Simulation summary

When Fe2Co4InAl (R-3m) is calculated with PBE, the energy of formation is -0.14 eV per atom.
When AgBiS2 (Amm2) is calculated with PBEsol, the energy of formation is -0.18 eV per atom. When AgBiS2 (phase not stated) is measured, the formation enthalpy is -118.6 kJ/mol (298 K, EMF).
When rhombohedral Y2Zn17 (R-3m, No. 166) is calculated with PBEsol (remark: doubtful: it includes the strain energy of another functional's geometry), the energy of formation is -0.25 eV per atom. Experimentally, it has a formation enthalpy of -533 kJ/mol (298 K, Zn vapour pressure).
When tetragonal Bi2PbS2Te2 (I-4m2, No. 119) is calculated with PBEsol (remark: doubtful: it includes the strain energy of another functional's geometry), the energy of formation is -0.13 eV per atom.
We ran PBEsol on stishovite (SiO2) (P42/mnm) and found that its energy of formation is -2.73 eV per atom. In experiments on it, the formation enthalpy is -874.4 kJ/mol, or -3.0207 eV/atom (stishovite, 298 K).
When hexagonal Fe3Mn (P-6m2, No. 187) is calculated with PET-OMat-S (machine-learned potential), the energy of formation is 0.04 eV per atom.
We ran PBE on β′-AgZn (remark: doubtful: it includes the strain energy of another functional's geometry) and found that its energy of formation is -0.03 eV per atom. In experiments on AgZn (Pm-3m), the formation enthalpy is -13 kJ/mol, or -0.068 eV/atom.
When orthorhombic Al5Ti3 (Pmmm, No. 47) is calculated with MACE-MPA-0 (machine-learned potential), the energy of formation is -0.41 eV per atom.
When trigonal As2In3Sb (P3m1, No. 156) is calculated with PBEsol, the energy of formation is -0.14 eV per atom.
We ran SCAN on rhombohedral Hg4MgSe3Te2 (R3m, No. 160) (remark: doubtful: it includes the strain energy of another functional's geometry) and found that its energy of formation is -0.39 eV per atom.
We ran r2SCAN+rVV10 on orthorhombic Mo3S4Se4Sn (Pmm2, No. 25) (remark: doubtful: it includes the strain energy of another functional's geometry) and found that its energy of formation is -0.58 eV per atom.
We ran PBEsol on tetragonal Ba3Te7Zr2 (I4/mmm, No. 139) and found that its energy of formation is -1.20 eV per atom.
When monoclinic As4Ga5P (Cm, No. 8) is calculated with r2SCAN, the energy of formation is -0.47 eV per atom.
We ran rVV10 on a sheet of CoCl2 and found that its energy of formation is -0.71 eV per atom.
When tetragonal GeNi3Pt3Si2 (I-4m2, No. 119) is calculated with PET-OMat-S (machine-learned potential), the energy of formation is -0.47 eV per atom.
We ran vdW-DF-C09 on monoclinic Al2Hf2O7 (C2/m, No. 12) and found that its energy of formation is -3.24 eV per atom.
We ran PBE on trigonal NbTi2 (P-3m1, No. 164) and found that its energy of formation is 0.10 eV per atom.
When Sn3C3Si2 (P3m1) is calculated with PBEsol+SOC (remark: doubtful: it includes the strain energy of another functional's geometry), the energy of formation is 0.75 eV per atom.
When SnZrO3 (Pm-3m) is calculated with PBEsol, the energy of formation is -2.39 eV per atom.
When AgCo2Ni (P4mm) is calculated with revTPSS (remark: doubtful: it includes the strain energy of another functional's geometry), the energy of formation is 0.22 eV per atom.
We ran PBE on orthorhombic BiK2NbO6 (Pmm2, No. 25) (remark: doubtful: it includes the strain energy of another functional's geometry) and found that its energy of formation is -1.72 eV per atom.
When B2 NbRu (Pm-3m) is calculated with PBE, the energy of formation is -0.17 eV per atom.
When trigonal N3W2Zr (P-3m1, No. 164) is calculated with PBE, the energy of formation is -0.44 eV per atom.
When rhombohedral copper chromium disulfide (R-3m, No. 166) is calculated with r2SCAN (remark: doubtful: it includes the strain energy of another functional's geometry), the energy of formation is -0.72 eV per atom.
When a sheet of SbInSe2Te is calculated with MACE-MPA-0 (machine-learned potential), the energy of formation is -0.31 eV per atom.
When monoclinic AlCl8Ta (P2, No. 3) is calculated with r2SCAN+rVV10 (remark: doubtful: it includes the strain energy of another functional's geometry), the energy of formation is -1.68 eV per atom.
When cubic InNb6Tl (Pm-3, No. 200) is calculated with PET-OMat-S (machine-learned potential), the energy of formation is 0.11 eV per atom.
We ran PBE on tetragonal IrNiSi2 (P4mm, No. 99) (remark: doubtful: it includes the strain energy of another functional's geometry) and found that its energy of formation is -0.47 eV per atom.
When orthorhombic Mn2SeTe (C222, No. 21) is calculated with MACE-MPA-0+D3(BJ) (machine-learned potential) (remark: doubtful), the energy of formation is -0.24 eV per atom.
When zinc-blende tin monocarbide is calculated with r2SCAN, the energy of formation is 0.69 eV per atom.
When hexagonal Ge3Sn (P-6m2, No. 187) is calculated with r2SCAN+rVV10, the energy of formation is 0.05 eV per atom.
We ran PBE on TaVO5 (Pmn21) and found that its energy of formation is -2.55 eV per atom.